First-principles data

formula	space group	case	functional	cell volume per atom [A^3/atom]	measured
PbB2GeO6	No. 148	(0001) plane strained biaxially by +1.5%	DFT (PBEsol)	11	-
wurtzite zinc monosulfide	-	(10-10) plane strained biaxially by +0.75%	PET-MAD-S 1.6 (machine-learned potential)	20	unstrained ZnS (P63mc): volume = 19.81 Å³/atom (diffraction)